Computed values

When RaGe2Br6 [Cmmm, no. 65] is calculated with r2SCAN+rVV10, the net spin moment is 0.00 μ_B/atom.

When ScZr3Fe8 [R3m, no. 160] is calculated with DFT-r2SCAN, the net spin moment is 1.17 μ_B/atom.

When ReSn2P2 [P-6m2, no. 187] is calculated with DFT-PBEsol, the net spin moment is 0.00 μ_B/atom.

When Mg2Ir3Sn [P63/mmc] is calculated with DFT-r2SCAN, the net spin moment is 0.00 μ_B/atom.

When KBOF2 [P21/c, no. 14] is calculated with r2SCAN+rVV10, the net spin moment is 0.00 μ_B/atom.

We ran DFT-r2SCAN on Na2TaNbS4 [P-6m2, no. 187] and found that its net spin moment is 0.00 μ_B/atom.

When HgIn2Ga [R-3m, no. 166] is calculated with DFT-r2SCAN, the net spin moment is 0.00 μ_B/atom.

When Y2HgZn3 [P6/mmm, no. 191] is calculated with DFT-PBE, the net spin moment is 0.00 μ_B/atom.

When InBr [Cmcm, no. 63] is calculated with DFT-r2SCAN, the net spin moment is 0.00 μ_B/atom.

When NbTe4I [P-1] is calculated with r2SCAN+D4, the net spin moment is 0.00 μ_B/atom.

When NdAlGe [I41md, no. 109] is calculated with DFT-r2SCAN (remark: 4f moments left out), the net spin moment is 0.00 μ_B/atom. As measured, it has a saturation moment per atom of 0.9367 μB (tetragonal LaPtSi type, 1.8 K, high-field magnetisation).

We ran rev-vdW-DF2 on IrI3F2 [C2/m, no. 12] and found that its net spin moment is 0.00 μ_B/atom.

When KOCN [Pnma, no. 62] is calculated with DFT-PBEsol, the net spin moment is 0.00 μ_B/atom.

We ran BEEF-vdW on NaSrMoN3 [Cc] and found that its net spin moment is 0.00 μ_B/atom.

When Ba2OBr2 [Ibam] is calculated with r2SCAN+rVV10, the net spin moment is 0.00 μ_B/atom.

We ran DFT-r2SCAN on LiCdGa [P6/mmm, no. 191] and found that its net spin moment is 0.00 μ_B/atom.

We ran DFT-r2SCAN on BiSbF6 [Pm] and found that its net spin moment is 0.00 μ_B/atom.

When NaAlGe [P4/nmm, no. 129] is calculated with DFT-PBEsol, the net spin moment is 0.00 μ_B/atom.

We ran DFT-r2SCAN on ZrCu2Cd [Fm-3m, no. 225] and found that its net spin moment is 0.00 μ_B/atom.

When PtSiS [Pca21, no. 29] is calculated with DFT-r2SCAN, the net spin moment is 0.00 μ_B/atom.

We ran DFT-HSE06 on AgCdBr3 [R3c, no. 161] and found that its net spin moment is 0.00 μ_B/atom.

We ran r2SCAN+rVV10 on Ca3LaBi3 [R3c, no. 161] and found that its net spin moment is 0.00 μ_B/atom.

We ran DFT-r2SCAN on FrB3O5 [P41, no. 76] and found that its net spin moment is 0.00 μ_B/atom.

When Pt2Ga3 [P-3m1] is calculated with rev-vdW-DF2, the net spin moment is 0.00 μ_B/atom.